Computed values

| Crystal | Symmetry | Case | Theory | Remark | Result | measured |
|---|---|---|---|---|---|---|
| PZT 50/50 | R3m | - | PBE0 | - | computed min. direct gap 5.090 eV | - |
| LaScB2O6 | R-3 | - | PBEsol | - | computed band gap Eg 4.74 eV | - |
| AuLuCl4 | C2/m | - | PBE+D3(BJ) | - | formation energy -1.47 eV atom⁻¹ | - |
| Hf2Ti2C3N | R-3m | +2% biaxial strain in the (0001) plane | PBEsol | - | lattice strain Δd/d0 of the (0001) planes -1.017 % | - |
| Zr3Ti4N7 | C2/m | +1.6% uniaxial strain along [001] | PBEsol | - | computed band gap Eg 0.00 eV | - |
| ordered PbSi0.5Ge1.5 | P3m1 | - | PBE | - | formation energy 0.24 eV atom⁻¹ | - |
| ordered In0.5Sc0.5N | P3m1 | [1-100] axis strained by +2%, remaining dimensions unchanged | PBEsol | without LO-TO splitting | highest optical phonon frequency at Γ 546 cm⁻¹ | - |
| ordered Al0.75Ga0.25Sb | P-43m | at 1.5 GPa | LDA (VWN) | - | computed min. direct gap 0.569 eV | - |
| ZnPtAs2 | R3m | - | optB88-vdW | - | density of states within about 0.2 eV of the Fermi energy 0.540 states/eV per atom; mean carrier speed at the Fermi energy 5.573 10⁵ m/s | - |
| Ba2ZrTiO6 | Fm-3m | under biaxial strain of +1% in the (001) plane | PET-OMat-S (machine-learned potential) | - | lowest optical phonon frequency at Γ (imaginary shown as negative) -111.8 cm⁻¹ | - |
| TiZr2S6 | - | sheet, +2.4% uniaxial strain in its plane, at right angles to a shortest lattice vector | HSE03 | - | electron affinity χ 5.36 eV | - |
| ordered ZnTe0.25Se0.75 | P-43m | at 2 GPa | r2SCAN+D3(BJ) | - | orientationally averaged effective hole mass (harmonic average) 0.266 mₑ | - |
| InGaPAs | P3m1 | - | GW (G₀W₀@PBE) | - | computed min. direct gap 0.814 eV | - |
| ordered PbS0.2Te0.8 | I4/mmm | at 1 GPa | GFN1-xTB (tight binding) | - | atomic volume 28.4 Å^3/atom | - |
| CrNbCSi | R3m | under biaxial strain of -0.8% in the (0001) plane | PBEsol | - | atomic volume 12.1 Å^3/atom | - |
| ordered Ga0.75Al0.25N | P3m1 | - | GW (G₀W₀@PBE) | - | computed band gap Eg 3.63 eV | Ga0.75Al0.25N (alloy): optical gap = 4.2 eV (film, nanostructure, 10 K, approximate absorption edge, waveguide layer in GaN quantum dot heterostructure, photoluminescence excitation) |
| Al6C5 | C2/m | - | PBEsol+SOC | - | density of states within about 0.4 eV of the Fermi energy 0.356 states/eV per atom | - |
| Li2Zr2MnF14 | C2/m | - | r²SCAN | - | maximum site-projected spin moment 2.930 μB | - |
| Ba3SnO4 | - | 2D sheet, +2% uniaxial strain along the shortest lattice vector, other dimensions fixed | PBEsol | - | nearest-neighbor distance averaged over all atoms 2.321 Å; z_max − z_min of the atomic positions 2.192 Å; minimum distance from Sn to its nearest neighbors 2.134 Å; maximum distance from Sn to its first-shell neighbors 2.134 Å | - |
| tetragonal bismuth oxyiodide | - | - | PBE0@PBE | - | computed min. direct gap 3.245 eV | smallest direct gap = 1.94 eV (298 K, optical absorption) |
| WMoN2 | P-3m1 | - | PBEsol | - | density of states within about 0.2 eV of the Fermi energy 0.433 states/eV per atom; mean carrier speed at the Fermi energy 7.424 10⁵ m/s | - |
| germanium selenide | P6_3mc | - | rev-vdW-DF2 | - | formation energy -0.09 eV atom⁻¹ | GeSe (Pnma): formation enthalpy = -50.3 kJ/mol, or -0.261 eV/atom (298.15 K, fluorine combustion calorimetry) |
| SnSiO4 | C2 | -3% uniaxial strain along [001] | PBE | - | atomic volume 18.3 Å^3/atom | - |
| HgSb | Pbca | - | HSE06 | - | computed band gap Eg 0.00 eV | - |
| BiSbTe3 | - | 2D sheet | PBE | - | lowest optical phonon frequency at Γ (imaginary shown as negative) 41.43 cm⁻¹ | - |
| nickel metavanadate | - | 2D sheet, biaxial strain ε∥ = +1.5% | PBEsol+U | - | computed band gap Eg 2.29 eV | - |
| Ga5PAs3Sb | R3m | at the lattice parameters of In5PAs3Sb | SevenNet-l3i5 (machine-learned potential) | - | lowest optical phonon frequency at Γ (imaginary shown as negative) 37.67 cm⁻¹ | - |
| B3 aluminum phosphide | - | - | r2SCAN+D3(BJ) | - | computed min. direct gap 4.013 eV | smallest direct gap = 3.62 eV |
| Eu2SrGe3O9 | C2/c | - | PBE+U | - | atomic volume 16.6 Å^3/atom | - |
| LuNi5 | P6/mmm | - | MACE-MPA-0 (machine-learned potential) | - | atomic volume 13.3 Å^3/atom | volume = 13.39 Å³/atom (diffraction) |
| ilmenite magnesium titanate | - | - | PW91 | - | computed band gap Eg 3.56 eV | band gap = 3.7 eV (298 K) |
| AuAg2Sn3 | Fmm2 | under uniaxial strain of -3% in the [100] direction | MS2 | - | atomic volume 20.8 Å^3/atom | - |